{"formula": "Ti3Te", "sg": "Pm-3m", "xc": "MACE-MPA-0 (machine-learned potential)", "volume [Å³/atom]": 17.4}
{"formula": "TiCo4Ga", "sg": "F-43m", "case": "at the lattice parameters of LuCo4Ga", "xc": "r2SCAN meta-GGA", "remark": "doubtful", "density of states within about 0.2 eV of the Fermi level [states/eV per atom]": 1.031, "spin polarisation near the Fermi level [%]": -53.46, "largest spin moment on one atom [μB]": 1.975}
{"formula": "3R-MoSe2", "sg": "R3m", "xc": "r²SCAN+D3(BJ)", "lattice constant a [Å]": 3.305, "lattice constant c [Å]": 19.45, "density [g/cm³]": 6.871, "mean distance to the nearest neighbour [Å]": 2.526, "shortest distance from Se to its first shell of neighbours [Å]": 2.526, "longest distance from Se to its first shell of neighbours [Å]": 2.527, "measured": "a = 3.292, c = 19.392 Å (3-layer polytype, powder); MoSe2 (hexagonal, P63/mmc): density = 6.9 g/cm³ (298 K)"}
{"formula": "SrCaO4", "sg": "C2", "case": "-3% (001) biaxial strain", "xc": "rSCAN", "calculated band gap [eV]": 3.34}
{"formula": "AlGa3S4F4", "sg": "P3m1", "xc": "r²SCAN+D3(BJ)", "volume [Å³/atom]": 19.1}
{"formula": "BiCuOS", "sg": "P4/nmm", "xc": "GW (G0W0 from r²SCAN)", "calculated band gap [eV]": 1.00, "measured": "band gap = 1.07 eV (powder, infrared diffuse reflectance)"}
{"formula": "L12 Fe3Pt", "sg": "Pm-3m", "xc": "HSE06 hybrid DFT", "remark": "doubtful: the run may have ended in a false, metastable or unconverged electronic or spin state", "density of states within about 0.2 eV of the Fermi level [states/eV per atom]": 0.731, "spin polarisation near the Fermi level [%]": -78.13}
{"formula": "Ba2IrNiO6", "sg": "I4/mmm", "case": "at the lattice parameters of Sr2IrNiO6", "xc": "HSE06 hybrid DFT", "net magnetic moment [μB/atom]": 0.50}
{"formula": "stannite Cu2CdSiTe4", "sg": "I-42m", "case": "-1% uniaxial strain along [100]", "xc": "r2SCAN meta-GGA", "calculated band gap [eV]": 0.73}
{"formula": "CuAu-ordered GaAlN2", "sg": "P-4m2", "case": "sheared by +1.12% between the [100] and [001] axes", "xc": "PET-OMAD-S (machine-learned potential)", "remark": "without LO-TO splitting", "highest zone-center phonon frequency [cm-1]": 679}
{"formula": "RbLi2Bi", "sg": "R3m", "xc": "PET-OMat-S (machine-learned potential)", "remark": "without LO-TO splitting", "highest zone-center phonon frequency [cm-1]": 355}
{"formula": "K6O2S", "sg": "P-31m", "xc": "DFT (PBEsol)", "bulk modulus [GPa]": 18}